According to GGA-PBE, rhombohedral PdNi (space group R-3m) has an a of 2.698 Å and a lattice parameter c of 12.70 Å.
At the r2SCAN+D3(BJ) level, monoclinic PdTaNbS6 (space group Cm) shows an a of 11.81 Å, a lattice constant b of 3.274 Å, a lattice parameter c of 9.944 Å, a calculated density of 5.480 g cm⁻³, a nearest-neighbor distance averaged over all atoms of 2.398 Å and an angle between the a and c axes of the conventional cell of 115.5 °.
At the r²SCAN level, Pb substituting for Bi in LiBi (space group P4/mmm) (1 in 16) (remark: doubtful: the k-mesh, or the interpolation on it, may be too coarse) shows an a of 3.356 Å and a lattice parameter c of 4.186 Å.
According to r²SCAN, Ta2VC3 (space group P-3m1) has an a of 3.108 Å and a lattice parameter c of 7.511 Å.
According to GGA-PBEsol, an Y-for-Hf substitution (YHf) (site 2 of 2) in orthorhombic Hf3ZrO8 (space group Pmm2) (1 in 6) has an a of 3.599 Å, a lattice constant b of 7.242 Å, a lattice parameter c of 5.159 Å, a ⟨d⟩ from the doped site to its 4 NNs of 2.243 Å and a relative change in mean atomic volume of 2.388 %.
According to GGA-PBEsol, monoclinic Ni3Sn4 (space group C2/m) has an a of 12.11 Å, a lattice constant b of 4.038 Å, a lattice parameter c of 5.185 Å, a calculated density of 8.839 g cm⁻³, a nearest-neighbor distance averaged over all atoms of 2.570 Å and an angle between the a and c axes of the conventional cell of 105.3 °. In experiments on it, a = 12.214, b = 4.06, c = 5.219 Å (diffraction, on the paper's own axes) and the density is 8.64 g/cm³.
According to GGA-PBEsol, monoclinic SnGeSi (space group Cm) has an a of 13.71 Å, a lattice constant b of 4.156 Å, a lattice parameter c of 5.891 Å, a calculated density of 4.796 g cm⁻³, a nearest-neighbor distance averaged over all atoms of 2.456 Å and an angle between the a and c axes of the conventional cell of 115.1 °.
At the GGA-PBEsol level, Pb substituting for In in InBr (space group Cmcm) (1 in 12) shows an a of 4.430 Å, a lattice constant b of 11.95 Å, a lattice parameter c of 4.543 Å, a ⟨d⟩ from the doped site to its 9 NNs of 3.267 Å and a relative change in mean atomic volume of -1.135 %.
According to r²SCAN, a F-for-O substitution (FO) (site 2 of 4) in orthorhombic BaSrTi2O6 (space group Amm2) (16.7% F) has an a of 3.950 Å, a lattice constant b of 8.115 Å, a lattice parameter c of 7.929 Å, a ⟨d⟩ from the doped site to its 2 NNs of 2.150 Å and a relative change in mean atomic volume of 2.086 %.
According to GGA-PBEsol, a N-for-O substitution (NO) (6-fold site) in A-type La2O3 (under +1.5% of biaxial strain in the (0001) plane, 1 in 18) has an a of 3.963 Å, a lattice parameter c of 5.970 Å, a ⟨d⟩ from the doped site to its 6 NNs of 2.745 Å and a relative change in mean atomic volume of 0.497 %.
According to GGA-PBEsol, a N-for-O substitution (NO) in low quartz (SiO2) (1 in 18) has an a of 4.961 Å, a lattice parameter c of 5.460 Å, a ⟨d⟩ from the doped site to its 2 NNs of 1.707 Å and a relative change in mean atomic volume of 0.678 %.
At the r²SCAN level, HfNb2TiSi4 (space group R3m) shows an a of 3.660 Å and a lattice parameter c of 35.87 Å.
At the GGA-PBEsol level, rhombohedral VGe2Sb (space group R3m) shows an a of 3.635 Å, a lattice parameter c of 20.11 Å, a calculated density of 6.885 g cm⁻³, a nearest-neighbor distance averaged over all atoms of 2.574 Å and a shortest nearest-neighbor distance of 2.521 Å.
According to GGA-PBEsol, GaBAs2 (space group R3m) has an a of 3.681 Å and a lattice parameter c of 18.39 Å.
According to GGA-PBE, a Fe-for-Cr substitution (FeCr) in hexagonal CrAl5 (space group P6322) (1 in 6) has an a of 4.824 Å, a lattice parameter c of 8.749 Å, a ⟨d⟩ from the doped site to its 12 NNs of 2.744 Å and a relative change in mean atomic volume of -0.304 %.
At the GGA-PBEsol level, Hg6Si2O7 (space group C2/m) shows an a of 11.84 Å, a lattice constant b of 7.596 Å, a lattice parameter c of 6.026 Å and an angle between the a and c axes of the conventional cell of 111.2 °. In experiments on Hg6Si2O7 (C2/m), a = 11.755, b = 7.678, c = 5.991 Å (single crystal, single-crystal X-ray diffraction, on the paper's own axes).